Calculated properties

With Stillinger-Weber (force field), we obtain for CdHgS2 (space group P-4m2) an energy of mixing from CdS and HgS in the F-43m structure of 0.052 meV/atom.
Calculations on K3BAsP (space group Cc, No. 9) with r²SCAN yield a calculated band gap of 1.97 eV.
With rMGGAC, we obtain for SrPH (space group R3m, No. 160) a mean electron effective mass of 0.41 m_e.
With r²SCAN, we obtain for Ti2NbCu6 (space group P6/mmm, No. 191) a calculated band gap of 0.00 eV.
Calculations on MgCdVO4 (space group Cm, No. 8) with r2SCAN+D3(BJ) (remark: doubtful) yield a mean electron effective mass of 1.57 m_e.
Calculations on Rb2NaGaI4 (space group P2/m, No. 10) (at 1 GPa) with r²SCAN yield a lowest optical phonon at the zone centre (negative if imaginary) of 26.40 cm⁻¹, a mean electronic relative permittivity of 3.605 and a long-wavelength refractive index (mean over directions) of 1.899.
Calculations on Cs2SnCl2Br2 (space group I4/mmm, No. 139) with r²SCAN yield a density of 3.638 g/cm³, a mean distance to the nearest neighbour of 3.073 Å, a lattice constant a of 5.569 Å, a lattice constant c of 18.11 Å and a mean distance from the Sn site to its 6 nearest neighbours of 2.845 Å.
With QSGW, we obtain for LaTeCl (space group P4/nmm) a calculated smallest direct gap of 1.666 eV.
Calculations on MgPb5ZnTe7 (space group R3m) (on the lattice of MgCd5ZnTe7) with HSE yield a calculated smallest direct gap of 0.973 eV.
Calculations on ZnRh2Pt (space group I4/mmm) with HSE yield a calculated band gap of 0.00 eV.
With vdW-DF-cx, we obtain for AlSF (space group P3m1, No. 156) a volume of 19.4 Å³/atom.
With HSE, we obtain for ZnO (zinc oxide) (space group I4cm, No. 108) (-4.5% biaxial (110) strain at constant perpendicular cell length) a calculated band gap of 2.84 eV. In experiments on unstrained ZnO (hexagonal), the band gap is 3.3 eV (4 K, direct).
Calculations on Sc3GaC (space group P63/mmc) with r²SCAN yield a density of states within about 0.2 eV of the Fermi level of 0.236 states/eV per atom.
With r2SCAN+rVV10, we obtain for Ti2Sn3S10 (space group P-3m1, No. 164) (in the unit cell of Hf2Sn3S10) a calculated band gap of 0.74 eV.
Calculations on Ag2Pb2S3 (space group C2/m) (on the lattice of Na2Pb2S3) with HSE (remark: without LO-TO splitting) yield a highest zone-center phonon frequency of 236 cm-1.
With HSE, we obtain for TlSbF4 (space group C2) (-2% biaxial strain in the (001) plane) a volume of 21.3 Å³/atom. In the lab, unstrained TlSbF4 (P21/c) shows a volume of 18.04 Å³/atom (diffraction).